DFT results

RPBE predicts that CuIr in R3̄m, No. 166 (initial structure: CuPt type) has an energy of formation of 0.1 eV/atom. PBEsol predicts that AgCuRu in P3m1, No. 156 (cell parameters taken from AgCuAl) has a mean distance to the nearest neighbour of 2.594 Å and a mean distance from the Ru site to its 12 nearest neighbours of 2.745 Å. PET-OMAD-S (machine-learned potential) predicts that Ag₂Cd in I4/mmm, No. 139 (+0.75% isotropic strain within the (001) plane) (remark: without LO-TO splitting) has a top optical phonon of 138 cm-1. r2SCAN gives HfO₆Pb₂Ru in P4/mmm, No. 123 a volume of 13 Å³/atom. r2SCAN predicts that AsMg₆Sb₃ in R3̄m, No. 166 has an energy of formation of -0.4 eV/atom. MACE-MPA-0 (machine-learned potential) predicts that Zn3MnO4 in Pm-3m has an elastic Debye temperature of 447.1 K. LDA predicts that Al₂Ru in I4/mmm, No. 139 (at a pressure of 10 GPa) has a theoretical band gap of 0.0 eV. Measurements on Al2Ru (Fddd) at ambient pressure find a band gap of 0.3 eV (polycrystal, 95% dense, Arrhenius fit of resistivity above 500 K). LDA gives rocksalt gallium nitride a theoretical smallest direct gap of 2.996 eV. Experimentally, GaN (2H, P63mc) has a band gap of 3.4 eV. LDA predicts that CO₆Si₂ in C2, No. 5 (uniaxially strained by +1.2% along [010]) has a mean electron mass of 0.55 m_e. HSE06@PBE predicts that N₈Si₅Zr in I4̄, No. 82 has a theoretical band gap of 4.7 eV. PBEsol predicts that alpha-cadmium indium selenide ([110], [001] shear strain component = +4.5%) (remark: doubtful) has a mean electronic relative permittivity of 8.258 and a long-wavelength refractive index (mean over directions) of 2.874. PBE+D3(BJ) predicts that Ga₂InSb₃ in Imm2, No. 44 (-2% isotropic strain within the (001) plane) has a volume of 30 Å³/atom. SevenNet-l3i5 (machine-learned potential) gives alpha-cristobalite SiO2 in P41212 (+2% uniaxial strain along [001]) a volume of 16 Å³/atom. As measured, unstrained SiO2 (P41212) has a volume of 14.35 Å³/atom (diffraction). PBEsol predicts that KSe in P-62m (on the lattice of KTe) has a lowest optical phonon at the zone centre (negative if imaginary) of 28.24 cm⁻¹. PBEsol predicts that Cu2FeSnS4 in Fmm2 (+1.5% uniaxial strain along [100]) has a largest spin moment on one atom of 2.990 μB, an energy relative to the unstrained cell of 1.048 meV/atom and a uniaxial stress, positive in tension of 1.240 GPa. revPBE predicts that C₂SiZr in P3m1, No. 156 (remark: doubtful) has a mean electron mass of 0.57 m_e.